Computed values

compound	space group	case	lab value	functional	cell volume per atom [Å^3/atom]
VW	Pm-3m	-	-	hybrid DFT (HSE06)	14.3
B20 RuGe	P213	+2% uniaxial strain along [111]	-	BEEF-vdW	14.9
Ti<sub>2</sub>Se	P6<sub>3</sub>/mmc, #194	-	Ti2Se (Pnnm): volume 16.46 Å³/atom (diffraction)	BEEF-vdW	17.7
In<sub>4</sub>TaHf	P4/mmm, #123	+1% equibiaxial strain in (001)	-	hybrid DFT (HSE06)	22.7
aluminium arsenate	P3<sub>1</sub>21, #152	-	volume 13.68 Å³/atom (diffraction)	DFT (r2SCAN)	13.7
PbSc<sub>2</sub>S<sub>4</sub>	R-3m, #166	-	PbSc2S4 (Pnma): volume 21.40 Å³/atom (diffraction)	rVV10	26.2
GaCdZr<sub>4</sub>	I422, #97	ε_[110] = +2%, uniaxial	-	HSEsol+SOC	21.0
HgCd<sub>2</sub>O<sub>3</sub>	R-3m, #166	-	-	DFT (r2SCAN)	15.1
LaAgAs	P63/mmc	-	-	r2SCAN+D3(BJ)	23.4
CsKSe	F-43m	-	-	MS2	44.4
VTaMo<sub>2</sub>C<sub>4</sub>	R-3m, #166	-	-	MACE-MPA-0 (machine-learned potential)	10.3
Bi4SOSe2Cl4	Cm	-	-	DFT (LDA)	25.2